Computed values

r2SCAN+U+rVV10 run on CrTiF₈ in P1̄ (remark: the magnetic order is undecided) finished: maximum local moment m_max = 1.55 μB, net magnetization = 0.05 T, magnetic energy difference ΔE = E_other − EFM (lowest-energy other order) = -2 meV per magnetic atom
r2SCAN+U run on Fe₂₁Ga₇O₄₀ in P1̄ finished: maximum local moment m_max = 3.98 μB, net magnetization = 0.64 T, magnetic energy difference ΔE = E_other − EFM (lowest-energy other order) = -146 meV per magnetic atom
r²SCAN run on Sr₂FeAuS₄ in Pmc2₁ finished: maximum local moment m_max = 3.56 μB, net magnetization = 0.00 T, magnetic energy difference ΔE = E_other − EFM (lowest-energy other order) = -220.5 meV per magnetic atom
r2SCAN+U run on NiIn3O6 in P-1 finished: maximum local moment m_max = 1.60 μB, net magnetization = 0.00 T, magnetic energy difference ΔE = E_other − EFM (lowest-energy other order) = -13 meV per magnetic atom
r²SCAN run on TiV4NiGa2 in P-4m2 finished: maximum local moment m_max = 1.01 μB, net magnetization = 0.00 T, absolute DOS spin polarization at EF = 0.00 %, magnetic energy difference ΔE = E_other − EFM (lowest-energy other order) = -11 meV per magnetic atom
r²SCAN run on Y₂CoTi₂N₅ in Cm finished: maximum local moment m_max = 2.02 μB, net magnetization = 0.00 T, absolute DOS spin polarization at EF = 38 %, magnetic energy difference ΔE = E_other − EFM (lowest-energy other order) = -8 meV per magnetic atom
PBEsol run on MgCo4NiSi2 in P4/mmm (remark: the magnetic order is undecided) finished: maximum local moment m_max = 0.31 μB, net magnetization = 0.00 T, absolute DOS spin polarization at EF = 0.00 %, magnetic energy difference ΔE = E_other − EFM (lowest-energy other order) = -1 meV per magnetic atom
r2SCAN+rVV10 run on Cu₃Mg₃MnO₈ in C2/m finished: maximum local moment m_max = 2.51 μB
HSE06 run on Ti₂VO₅ in Cc finished: maximum local moment m_max = 1.96 μB, net magnetization = 0.00 T, magnetic energy difference ΔE = E_other − EFM (lowest-energy other order) = -32 meV per magnetic atom
PBEsol run on Hf₄VC₃S₂ in P3̄m1 finished: maximum local moment m_max = 0.95 μB, net magnetization = 0.00 T, absolute DOS spin polarization at EF = 0.00 %, magnetic energy difference ΔE = E_other − EFM (lowest-energy other order) = -22 meV per magnetic atom
r2SCAN+U run on NiAs₂O₆ in P4₂/mnm finished: maximum local moment m_max = 1.68 μB, net magnetization = 0.00 T, magnetic energy difference ΔE = E_other − EFM (lowest-energy other order) = -9 meV per magnetic atom; vs experiment: NiAs2O6 (P-31m): ordered moment 2.11 μB (for Ni, neutron powder diffraction)
r2SCAN+rVV10 run on NiCoMoS₄ in P4₁22 finished: maximum local moment m_max = 0.52 μB, net magnetization = 0.00 T, absolute DOS spin polarization at EF = 0.00 %
r²SCAN run on CaFeIn₃O₄ in Cm finished: maximum local moment m_max = 3.00 μB, absolute DOS spin polarization at EF = 32 %
r²SCAN run on MnFe4N5 in R3m finished: maximum local moment m_max = 3.13 μB, net magnetization = 0.00 T, absolute DOS spin polarization at EF = 0.00 %, magnetic energy difference ΔE = E_other − EFM (lowest-energy other order) = -223 meV per magnetic atom
r2SCANh run on V₃O₄ in I4₁/amd finished: maximum local moment m_max = 1.80 μB, net magnetization = 0.00 T, magnetic energy difference ΔE = E_other − EFM (lowest-energy other order) = -83 meV per magnetic atom
r²SCAN run on Cr₃Ir₄MoO₂₀ in P1 finished: maximum local moment m_max = 1.44 μB, net magnetization = 0.00 T, absolute DOS spin polarization at EF = 0.00 %, magnetic energy difference ΔE = E_other − EFM (lowest-energy other order) = -10.4 meV per magnetic atom
r²SCAN run on Fe₄CoAl₅ in P4/m finished: maximum local moment m_max = 2.05 μB, net magnetization = 0.00 T, absolute DOS spin polarization at EF = 0.00 %
r²SCAN run on Zr2Mn3Ga in R-3m finished: maximum local moment m_max = 3.46 μB, net magnetization = 0.00 T, absolute DOS spin polarization at EF = 0.00 %, magnetic energy difference ΔE = E_other − EFM (lowest-energy other order) = -55 meV per magnetic atom
r2SCANh run on Ba₂Sm₂ZnNiMnFeO₁₀ in P4̄m2 (remark: 4f moments left out) finished: maximum local moment m_max = 3.77 μB, net magnetization = 0.00 T, magnetic energy difference ΔE = E_other − EFM (lowest-energy other order) = -102 meV per magnetic atom
r2SCAN+U run on Co₂MnWO₆ in R3 finished: maximum local moment m_max = 4.15 μB, net magnetization = 0.00 T, magnetic energy difference ΔE = E_other − EFM (lowest-energy other order) = -16 meV per magnetic atom
r²SCAN run on ScMnSi in Pnma finished: maximum local moment m_max = 3.36 μB, net magnetization = 0.00 T, absolute DOS spin polarization at EF = 0.00 %, magnetic energy difference ΔE = E_other − EFM (lowest-energy other order) = -121.6 meV per magnetic atom
r²SCAN run on TiMo6Se2S6 in R-3 finished: maximum local moment m_max = 1.25 μB, net magnetization = 0.00 T, absolute DOS spin polarization at EF = 0.00 %, magnetic energy difference ΔE = E_other − EFM (lowest-energy other order) = -15 meV per magnetic atom
r2SCAN+U run on Fe₂Ti₂O₇ in C2/m finished: maximum local moment m_max = 3.88 μB, net magnetization = 0.00 T, magnetic energy difference ΔE = E_other − EFM (lowest-energy other order) = -126 meV per magnetic atom
r²SCAN run on MoMnFe in P4₁22 finished: maximum local moment m_max = 2.84 μB, net magnetization = 0.68 T, absolute DOS spin polarization at EF = 15 %, magnetic energy difference ΔE = E_other − EFM (lowest-energy other order) = -51 meV per magnetic atom